Computed values

We ran r²SCAN+D4 on YCI in C2/m and found that its bulk modulus K is 27 GPa. Measurements on it find a bulk modulus of 37 GPa (layered monoclinic C2/m, 300 K, neutron powder diffraction under pressure).

When Sc2MgZrAs4 in I4/mmm is calculated with DFT-r2SCAN, the bulk modulus K is 90 GPa.

When K13Sc24S40 in R-3m is calculated with r²SCAN+rVV10, the bulk modulus K is 53 GPa.

We ran DFT-r2SCAN on Li2Si4O9 in P-1 and found that its bulk modulus K is 55 GPa.

When CaFeMoSb2(PO4)6 in R3 is calculated with r²SCAN+U, the bulk modulus K is 72 GPa.

When LiAsTeO6 in P42nm is calculated with DFT-r2SCAN, the bulk modulus K is 172 GPa.

When Bi2Be2SiO7 in P-421m is calculated with r²SCAN+rVV10, the bulk modulus K is 121 GPa.

When Ba3GaN3 in P21/c is calculated with r²SCAN+rVV10, the bulk modulus K is 68 GPa.